First-principles data

At the r²SCAN level, monoclinic BaHgGe2O6 (P21/c) shows a volume of 16 Å³ per atom.
According to r²SCAN, rhombohedral Zn2TiWN4 (R3m) has a volume of 11 Å³ per atom.
According to r²SCAN, tetragonal CuAlBPN4 (I-4) has a volume of 9 Å³ per atom.
According to r²SCAN, tetragonal InReO4 (I41md) has a volume of 12 Å³ per atom.
According to r2SCAN+rVV10, LaPdSb3 (Pbcm) has a volume of 26 Å³ per atom. As measured, it has a volume of 25.63 Å³/atom (298 K, diffraction).
At the r²SCAN level, tetragonal WO3 (P4mm) shows a volume of 14 Å³ per atom. Experimentally, WO3 (P21/c) has a volume of 13.22 Å³/atom (diffraction).
According to r²SCAN, tetragonal MnFeAl2 (P4/mmm) (no spin) has a volume of 12 Å³ per atom.
According to r2SCAN+rVV10, Ti2Ta3Nb4WS16 (P-6m2) has a volume of 18 Å³ per atom.
According to r2SCAN+rVV10, monoclinic K2Ag4Te3 (C2/m) has a volume of 28 Å³ per atom.
According to r2SCAN+U+rVV10, trigonal MnRuO3(SO4) (P-3) has a volume of 11 Å³ per atom.
According to r2SCAN+rVV10, monoclinic Sc2SiSe5 (C2/m) has a volume of 24 Å³ per atom.
At the r²SCAN level, orthorhombic GdSc3O6 (Pcca) shows a volume of 13 Å³ per atom.
At the r2SCAN+rVV10 level, triclinic Si3As2Se3 (P-1) shows a volume of 25 Å³ per atom.
According to r²SCAN, monoclinic Ti3Nb2Sb (C2/m) has a volume of 18 Å³ per atom.
According to r2SCAN+rVV10, monoclinic ZnBe2Te3 (Cc) has a volume of 24 Å³ per atom.
At the r²SCAN level, cubic Co4Ni8CuZn3 (Pm-3m) shows a volume of 11 Å³ per atom.
According to r2SCAN+rVV10, Ga3Bi5 (P21/m) has a volume of 29 Å³ per atom.
According to r2SCAN+rVV10, Ga2SiO5 (Pnma) has a volume of 11 Å³ per atom.
At the r2SCAN+rVV10 level, K2HgTe2 (I-42d) shows a volume of 36 Å³ per atom.
According to HSEsol, cubic LiCuTe (F-43m) has a volume of 20 Å³ per atom.
At the r²SCAN level, tetragonal Sr5O3 (P4/nmm) shows a volume of 28 Å³ per atom.
At the r²SCAN level, tetragonal Mn4NiPt3 (I4/mmm) shows a volume of 14 Å³ per atom.
According to r2SCAN+U+rVV10, monoclinic FeNbO2F4 (Pc) has a volume of 13 Å³ per atom.
According to r²SCAN, Ti3TaC4 (Pm-3m) has a volume of 10 Å³ per atom.
According to r²SCAN, SrHf2CoP4 (C2/m) has a volume of 19 Å³ per atom.
At the r²SCAN level, tetragonal Mg2NbN3 (P42/mmc) shows a volume of 16 Å³ per atom.
At the r²SCAN level, orthorhombic YIn3O6 (Pmc21) shows a volume of 13 Å³ per atom.
At the r2SCAN+rVV10 level, monoclinic LiFeSe2 (Cm) shows a volume of 23 Å³ per atom.
At the r²SCAN level, triclinic GaMo3O6 (P-1) shows a volume of 12 Å³ per atom.
According to r²SCAN, KTc4O8 (C2/m) (no spin) has a volume of 11 Å³ per atom.
According to r2SCAN+D4, trigonal CdSb4Se4 (P-3m1) has a volume of 28 Å³ per atom.
At the r2SCAN+rVV10 level, orthorhombic Si2O3I2 (Ccc2) shows a volume of 27 Å³ per atom.